DFT results

| compound | space group | system | theory | remark | result | measured |
|---|---|---|---|---|---|---|
| InCu₂ | P4/nmm | - | MS1 | - | V/N 15 Å3/atom | - |
| ordered Sr₂.₅Ca₀.₅MgAg₂ | I4/mmm | - | rev-vdW-DF2 | - | ΔH_f -0.2 eV atom⁻¹ | - |
| ScBiF₆ | R3̄ | - | r2SCAN meta-GGA | doubtful; without LO-TO splitting | highest phonon wavenumber at q = 0 (without LO–TO splitting) 598 cm^-1 | - |
| chalcopyrite CuGaS2 | I-42d | -2% uniaxial strain along [110] | HSE06 hybrid DFT | - | calculated minimum direct band gap 2.184 eV; strain energy 2.438 meV/atom; uniaxial stress (tension positive) -2.060 GPa | unstrained CuGaS2 (I-42d): band gap = 2.53 eV |
| CuSc₄Mg₃ | P4/mmm | - | optB88-vdW | doubtful: it includes the strain energy of another functional's geometry | ΔH_f -0.1 eV atom⁻¹ | - |
| ScAgGa | Amm2 | - | r2SCAN+rVV10 | - | mean density of states in a window of roughly ±0.4 eV centred on E_F 0.599 states/eV per atom | - |
| In₄CuNi | P4/mmm | same cell size and shape as NiAgIn₄ | r2SCAN meta-GGA | - | mean nearest-neighbour (NN) spacing 2.739 angstrom; average distance from the Cu site to its 8 nearest neighbors 2.803 angstrom | - |
| InCuAgY | F4̄3m | - | DFT-LDA | - | ΔH_f -0.4 eV atom⁻¹ | - |
| Ga4Te3Se | Pm | - | rVV10 | - | V/N 30 Å3/atom | - |
| CrFe4Pt | F-43m | - | mBEEF | - | mean density of states in a window of roughly ±0.2 eV centred on E_F 0.706 states/eV per atom; spin polarization near the Fermi level -34.14 %; largest local magnetic moment (spin contribution) 3.487 Bohr magnetons | - |
| ordered Cd₀.₆₂₅Hg₀.₁₂₅Zn₀.₂₅Te | P3m1 | - | Stillinger-Weber (force field) | - | single-crystal elastic constant C44 16.43 GPa; Poisson's ratio (Hill) 0.314; aggregate compressional wave velocity V_P 3.415 km/s; transverse acoustic velocity v_T in polycrystalline form 1.777 km/s; elastic Debye temperature θ_D 185.7 K | - |
| 6H-SiC | - | ε_biax = -0.5% in the (101̄0) plane | GFN1-xTB (tight binding) | - | calculated minimum direct band gap 2.952 eV | unstrained SiC (3C, F-43m): smallest direct gap = 6.0 eV (298 K) |
| InAgTeSe | P1 | - | r2SCAN meta-GGA | - | aggregate compressional wave velocity V_P 3.145 km/s; transverse acoustic velocity v_T in polycrystalline form 1.651 km/s; elastic Debye temperature θ_D 187.9 K | - |
| half-Heusler RhScTe | - | ε_biax = +1.5% in the (001) plane | mBJ | - | calculated minimum direct band gap 0.890 eV | - |
| ordered Ga₀.₅Al₀.₅As₀.₇₅Sb₀.₂₅ | Fmm2 | - | GFN1-xTB (tight binding) | without LO-TO splitting | highest phonon wavenumber at q = 0 (without LO–TO splitting) 331 cm^-1 | - |
| CdBe7S5Se3 | P3m1 | +1% biaxial strain in the (0001) plane | SevenNet-0 (machine-learned potential) | - | strain energy 1.423 meV/atom; average in-plane stress (tensile positive) 1.335 GPa | - |
| cubic TaKO₃ | - | Pm-3m starting model | DFT (PBEsol) | - | calculated E_gap 2.1 eV | band gap = 3.57 eV (cubic perovskite, electroreflectance) |
| BaSr2Sb2 | P-3m1 | - | DFT (PBEsol) | - | V/N 39 Å3/atom | - |
| In3NPAs | P3m1 | - | SCAN | - | calculated E_gap 0.0 eV | - |
| Au₆PdCd | I4/mmm | at p = 2 GPa | r2SCAN meta-GGA | - | V/N 17 Å3/atom | - |
| ordered Cs₀.₂K₀.₈H | C2/m | ε_biax = -1.5% in the (001) plane | r2SCAN meta-GGA | - | longest center-to-vertex distance in the Cs coordination polyhedron 3.050 angstrom; strain perpendicular to the (001) plane 0.809 % | - |
| ordered Hg₀.₄Mg₀.₆S₀.₄Te₀.₆ | Imm2 | - | PET-MAD-S 1.6 (machine-learned potential) | - | ΔH_f -0.9 eV atom⁻¹ | - |
| B₂AsSb | R3m | - | PBEsol+D3 | - | calculated minimum direct band gap 1.548 eV | - |
| ordered Cs₀.₅Li₀.₅S | Imm2 | - | HSE06 hybrid DFT | - | calculated minimum direct band gap 2.852 eV | - |
| Tl2SBr2Cl4 | I4/mmm | - | LC-ωPBE | doubtful: the cell and its end members may not have kept one structure | excess enthalpy over a mechanical mixture of Fm3̄m Tl₂SCl₆ and Fm3̄m Tl₂SBr₆ 1.769 meV/atom | - |
| CdAgCuSiTe₄ | I4̄ | - | r2SCAN meta-GGA | - | directionally averaged hole effective mass (harmonic mean) 0.206 m_0 | - |
| HfSiGe₂O₈ | Pmmm | - | vdW-DF3-opt1 | - | directionally averaged hole effective mass (harmonic mean) 1.785 m_0 | - |
| SnGe4Si | Imm2 | at 4.5 GPa | DFT (PBEsol) | without LO-TO splitting | highest phonon wavenumber at q = 0 (without LO–TO splitting) 388 cm^-1 | - |
| 2H-CuAlO2 | P63/mmc | +1.6% biaxial strain in the (10-10) plane | DFT-LDA | without LO-TO splitting | highest phonon wavenumber at q = 0 (without LO–TO splitting) 840 cm^-1 | unstrained CuAlO2 (delafossite, R-3m): highest zone-centre phonon = 767 cm⁻¹ (powder, Raman spectroscopy) |
| Pd₃NbTa | Cmcm | same cell size and shape as TaNbAu₃ | r2SCAN meta-GGA | - | minimum optical phonon frequency ω_min at the Γ point (imaginary modes negative) 58.50 cm^-1 | - |
| hexagonal Sb₂Te | P3̄m1 | ε_biax = -0.75% in the (101̄0) plane | r2SCAN+D3(BJ) | without LO-TO splitting | highest phonon wavenumber at q = 0 (without LO–TO splitting) 176 cm^-1 | Sb2Te (P-3m1): highest zone-centre phonon = 162 cm⁻¹ (film, Raman at room temperature) |
| Ru₄YLa | F4̄3m | - | mBEEF | - | mean density of states in a window of roughly ±0.2 eV centred on E_F 1.082 states/eV per atom | - |